Computed values

Formula	Symmetry	Case	experiment	Theory	Result
CsFeTiO4	Imm2, #44	-	-	PBE+U	lattice parameter along the a axis 5.949 Å; unit-cell parameter b 9.248 Å; unit-cell edge length c 10.48 Å
Mg2ZnO3	P3m1, #156	-0.8% biaxial strain in the (0001) plane	-	LDA	lattice parameter along the a axis 3.213 Å; unit-cell edge length c 15.31 Å; mass density 3.930 g/cm3; mean distance to the closest neighbouring atom 1.947 Å; shortest O–neighbor distance in the first coordination shell 1.937 Å; longest O bond length in the first coordination shell 1.966 Å
Na2CuP	Cmcm	-	a = 8.67, b = 6.98, c = 5.3 Å (on the paper's own axes)	PBEsol	lattice parameter along the a axis 8.630 Å; unit-cell parameter b 6.881 Å; unit-cell edge length c 5.184 Å; mass density 3.031 g/cm3; mean distance to the closest neighbouring atom 2.575 Å; shortest Na–neighbor distance in the first coordination shell 2.932 Å
Mo3Fe3Ge2	Pmmm, #47	-	-	PBE	lattice parameter along the a axis 3.340 Å; unit-cell parameter b 4.074 Å; unit-cell edge length c 8.152 Å; mass density 8.992 g/cm3; mean distance to the closest neighbouring atom 2.618 Å; shortest Mo–neighbor distance in the first coordination shell 2.594 Å
K4Cd2CS2	P4/mmm, #123	at 1.5 GPa	-	PBE	lattice parameter along the a axis 4.887 Å; unit-cell edge length c 9.808 Å; mass density 3.242 g/cm3; mean distance to the closest neighbouring atom 2.848 Å
tetragonal perovskite PbTiO3	-	+1% biaxial strain in the (110) plane	unstrained PbTiO3 (P4mm): density = 7.9 g/cm³ (single crystal); unstrained PbTiO3 (tetragonal perovskite, P4mm): a = 3.895, c = 4.146 Å (298 K)	PBEsol	lattice parameter along the a axis 3.871 Å; mass density 7.809 g/cm3; mean distance to the closest neighbouring atom 1.991 Å; shortest Ti–neighbor distance in the first coordination shell 1.757 Å; longest Ti bond length in the first coordination shell 1.975 Å; strain component in the direction normal to (110) -0.515 %
LaCuOS	P4/nmm	+0.5% biaxial strain in the (110) plane	unstrained LaCuOS (P4/nmm): a = 3.999, c = 8.53 Å (X-ray diffraction), density = 6.14 g/cm³ (measured density)	PBE	lattice parameter along the a axis 3.998 Å; unit-cell edge length c 8.598 Å; mass density 6.055 g/cm3; mean distance to the closest neighbouring atom 2.396 Å; shortest Cu–neighbor distance in the first coordination shell 2.425 Å; longest Cu bond length in the first coordination shell 2.425 Å
BiInO3	R32, #155	-	-	PBEsol	lattice parameter along the a axis 5.792 Å; unit-cell edge length c 15.11 Å; mass density 8.438 g/cm3; mean distance to the closest neighbouring atom 2.225 Å; shortest Bi–neighbor distance in the first coordination shell 2.295 Å; longest Bi bond length in the first coordination shell 2.470 Å
WSiC2	Cm, #8	+1% uniaxial strain along [100]	-	r2SCAN	lattice parameter along the a axis 27.18 Å; unit-cell parameter b 3.079 Å; unit-cell edge length c 5.583 Å; mass density 8.400 g/cm3; mean distance to the closest neighbouring atom 1.922 Å; shortest C–neighbor distance in the first coordination shell 1.833 Å
HfNbO4	R-3m, #166	-	-	PBE	lattice parameter along the a axis 3.562 Å; unit-cell edge length c 17.61 Å; mass density 8.634 g/cm3; mean distance to the closest neighbouring atom 2.180 Å; minimum Nb–neighbor distance d_min 2.176 Å
Si	-	at 8 GPa	Si (Fd-3m) at ambient pressure: a = 5.43 Å (298 K), density = 2.3 g/cm³ (298 K, rounded value)	PBEsol	lattice parameter along the a axis 5.309 Å; mass density 2.493 g/cm3; mean distance to the closest neighbouring atom 2.299 Å; ⟨dNN⟩ (Si site, 4-fold coordination) 2.299 Å
ordered Si0.5Ge2.5N4	Pm, #6	+1.2% biaxial strain in the (001) plane	-	PBEsol	lattice parameter along the a axis 8.103 Å; unit-cell parameter b 3.104 Å; unit-cell edge length c 7.986 Å; mass density 4.826 g/cm3; mean distance to the closest neighbouring atom 1.823 Å; shortest Si–neighbor distance in the first coordination shell 1.743 Å
SeMoO6	P4/mmm, #123	at 7.5 GPa	-	PBEsol	lattice parameter along the a axis 3.684 Å; unit-cell edge length c 7.268 Å; mass density 4.561 g/cm3; mean distance to the closest neighbouring atom 1.814 Å; ⟨dNN⟩ (Se site, 6-fold coordination) 1.817 Å
Tm2Er7V10Ge10	Immm, #71	-	-	PBE	lattice parameter along the a axis 5.659 Å; unit-cell parameter b 13.54 Å; unit-cell edge length c 14.13 Å
Fe2CoNiB4	Pm, #6	+1% biaxial strain in the (010) plane	-	PBEsol	lattice parameter along the a axis 3.978 Å; unit-cell parameter b 2.957 Å; unit-cell edge length c 5.256 Å; mass density 7.321 g/cm3; mean distance to the closest neighbouring atom 1.948 Å; shortest Co–neighbor distance in the first coordination shell 2.093 Å
Fe2PtPd	Cmmm, #65	at 2 GPa	-	PBEsol	lattice parameter along the a axis 5.346 Å; unit-cell parameter b 7.425 Å; unit-cell edge length c 2.671 Å; mass density 12.94 g/cm3; mean distance to the closest neighbouring atom 2.649 Å; shortest Fe–neighbor distance in the first coordination shell 2.649 Å
In2B4N3P3	Amm2, #38	at 6 GPa	-	PBE+D3(BJ)	lattice parameter along the a axis 5.911 Å; unit-cell parameter b 3.157 Å; unit-cell edge length c 17.04 Å; mass density 4.260 g/cm3; mean distance to the closest neighbouring atom 1.686 Å; shortest In–neighbor distance in the first coordination shell 1.966 Å
Mg6ZnO7	C2/m	+0.5% biaxial strain in the (100) plane	-	PBEsol	lattice parameter along the a axis 9.871 Å; unit-cell parameter b 3.000 Å; unit-cell edge length c 8.992 Å; mass density 4.052 g/cm3; mean distance to the closest neighbouring atom 2.108 Å; shortest Zn–neighbor distance in the first coordination shell 2.140 Å
CoOsO4	C2/m, #12	-	-	PBE+U	lattice parameter along the a axis 9.443 Å; unit-cell parameter b 5.731 Å; unit-cell edge length c 4.809 Å; conventional unit cell angle β 94.10 °
Pb5SnS4Se2	C2/m, #12	+1.5% uniaxial strain along [010]	-	PBE	lattice parameter along the a axis 22.16 Å; unit-cell parameter b 4.346 Å; unit-cell edge length c 7.390 Å; mass density 7.150 g/cm3; mean distance to the closest neighbouring atom 3.002 Å; shortest Pb–neighbor distance in the first coordination shell 2.995 Å
HoTiFe8Co3	Imm2, #44	-	-	PBE	lattice parameter along the a axis 4.702 Å; unit-cell parameter b 8.407 Å; unit-cell edge length c 8.417 Å
Ba2FeTaO6	P4/mmm	at 12 GPa	-	PBEsol	lattice parameter along the a axis 3.920 Å; unit-cell edge length c 7.893 Å; mass density 8.315 g/cm3; mean distance to the closest neighbouring atom 2.095 Å; shortest Ta–neighbor distance in the first coordination shell 1.946 Å; longest Ta bond length in the first coordination shell 1.960 Å
ZnSiS3	Cc, #9	-	-	PBEsol	lattice parameter along the a axis 6.192 Å; unit-cell parameter b 11.12 Å; unit-cell edge length c 6.056 Å; mass density 3.099 g/cm3; mean distance to the closest neighbouring atom 2.138 Å; conventional unit cell angle β 102.9 °
TaWC2	R-3m, #166	-	-	PBE	lattice parameter along the a axis 3.135 Å; unit-cell edge length c 15.31 Å; mass density 14.87 g/cm3; mean distance to the closest neighbouring atom 2.209 Å; shortest W–neighbor distance in the first coordination shell 2.204 Å; longest W bond length in the first coordination shell 2.204 Å